- CdBeS2 (Pna21): r²SCAN lattice thermal conductivity along a at 300 K by the Boltzmann equation in r2SCAN 7.00 W/(m K), lattice thermal conductivity along b at 300 K by the Boltzmann equation in r2SCAN 8.37 W/(m K), lattice thermal conductivity along c at 300 K by the Boltzmann equation in r2SCAN 7.70 W/(m K), free path beyond which half of the heat is carried at 300 K by the Boltzmann equation in r2SCAN 239.4 nm, mean lattice thermal conductivity with one isotope of each element at 300 K by the Boltzmann equation in r2SCAN 7.90 W/(m K), share of the heat-carrying phonons' scattering that is by four-phonon collisions at 300 K by the Boltzmann equation in r2SCAN 8.1 %
- epsilon-InSe (P-6m2): r2SCAN+rVV10 lattice thermal conductivity along a at 300 K by the Boltzmann equation in r2SCAN 11.48 W/(m K), lattice thermal conductivity along b at 300 K by the Boltzmann equation in r2SCAN 11.48 W/(m K), lattice thermal conductivity along c at 300 K by the Boltzmann equation in r2SCAN 1.47 W/(m K), free path beyond which half of the heat is carried at 300 K by the Boltzmann equation in r2SCAN 85.7 nm, mean lattice thermal conductivity with one isotope of each element at 300 K by the Boltzmann equation in r2SCAN 8.30 W/(m K), share of the heat-carrying phonons' scattering that is by four-phonon collisions at 300 K by the Boltzmann equation in r2SCAN 15.0 % [expt.: InSe (R3m): thermal conductivity = 8.5 W/(m K) (in the basal plane, 295 K, beam-offset time-domain thermoreflectance), thermal conductivity = 0.76 W/(m K) (along c, 295 K, time-domain thermoreflectance)]
- orthorhombic Cu₂HgSiS₄ (Pmn2₁, no. 31): r2SCAN+rVV10 lattice thermal conductivity along a at 300 K by the Boltzmann equation in r2SCAN 1.76 W/(m K), lattice thermal conductivity along b at 300 K by the Boltzmann equation in r2SCAN 1.32 W/(m K), lattice thermal conductivity along c at 300 K by the Boltzmann equation in r2SCAN 1.56 W/(m K), free path beyond which half of the heat is carried at 300 K by the Boltzmann equation in r2SCAN 97.5 nm, mean lattice thermal conductivity with one isotope of each element at 300 K by the Boltzmann equation in r2SCAN 1.56 W/(m K), share of the heat-carrying phonons' scattering that is by four-phonon collisions at 300 K by the Boltzmann equation in r2SCAN 23.0 %
- arsenopyrite-type RuSbTe (P2₁/c, no. 14): r2SCAN+rVV10 lattice thermal conductivity along a at 300 K by the Boltzmann equation in r2SCAN 19.14 W/(m K), lattice thermal conductivity along b at 300 K by the Boltzmann equation in r2SCAN 19.67 W/(m K), lattice thermal conductivity along c at 300 K by the Boltzmann equation in r2SCAN 20.17 W/(m K), free path beyond which half of the heat is carried at 300 K by the Boltzmann equation in r2SCAN 99.5 nm, mean lattice thermal conductivity with one isotope of each element at 300 K by the Boltzmann equation in r2SCAN 20.70 W/(m K), share of the heat-carrying phonons' scattering that is by four-phonon collisions at 300 K by the Boltzmann equation in r2SCAN 2.9 %
- hexagonal Ba₂Zn₂Sb₂O (P6₃/mmc, no. 194): r2SCAN+rVV10 lattice thermal conductivity along a at 300 K by the Boltzmann equation in r2SCAN 3.62 W/(m K), lattice thermal conductivity along b at 300 K by the Boltzmann equation in r2SCAN 3.62 W/(m K), lattice thermal conductivity along c at 300 K by the Boltzmann equation in r2SCAN 2.79 W/(m K), free path beyond which half of the heat is carried at 300 K by the Boltzmann equation in r2SCAN 20.7 nm, mean lattice thermal conductivity with one isotope of each element at 300 K by the Boltzmann equation in r2SCAN 3.39 W/(m K), share of the heat-carrying phonons' scattering that is by four-phonon collisions at 300 K by the Boltzmann equation in r2SCAN 6.8 %
- Ba3ZnO4 (R-3c): r2SCAN+rVV10 lattice thermal conductivity along a at 300 K by the Boltzmann equation in r2SCAN 2.25 W/(m K), lattice thermal conductivity along b at 300 K by the Boltzmann equation in r2SCAN 2.25 W/(m K), lattice thermal conductivity along c at 300 K by the Boltzmann equation in r2SCAN 2.21 W/(m K), free path beyond which half of the heat is carried at 300 K by the Boltzmann equation in r2SCAN 15.8 nm, mean lattice thermal conductivity with one isotope of each element at 300 K by the Boltzmann equation in r2SCAN 2.24 W/(m K), share of the heat-carrying phonons' scattering that is by four-phonon collisions at 300 K by the Boltzmann equation in r2SCAN 8.0 %
- tetragonal HgZnSn₂As₄ (I4̄, no. 82): r2SCAN+rVV10 (remark: without scattering by electrons) lattice thermal conductivity along a at 300 K by the Boltzmann equation in r2SCAN 4.28 W/(m K), lattice thermal conductivity along b at 300 K by the Boltzmann equation in r2SCAN 4.28 W/(m K), lattice thermal conductivity along c at 300 K by the Boltzmann equation in r2SCAN 3.93 W/(m K), mean lattice thermal conductivity with one isotope of each element at 300 K by the Boltzmann equation in r2SCAN 4.21 W/(m K), lattice thermal conductivity in its best direction at 300 K by the Boltzmann equation in r2SCAN 4.28 W/(m K)
- pseudobrookite-type FeTi₂O₅: r²SCAN (remark: without scattering by spins) lattice thermal conductivity along a at 300 K by the Boltzmann equation in r2SCAN 7.39 W/(m K), lattice thermal conductivity along b at 300 K by the Boltzmann equation in r2SCAN 6.92 W/(m K), lattice thermal conductivity along c at 300 K by the Boltzmann equation in r2SCAN 6.11 W/(m K), mean lattice thermal conductivity with one isotope of each element at 300 K by the Boltzmann equation in r2SCAN 6.83 W/(m K), lattice thermal conductivity in its best direction at 300 K by the Boltzmann equation in r2SCAN 7.39 W/(m K)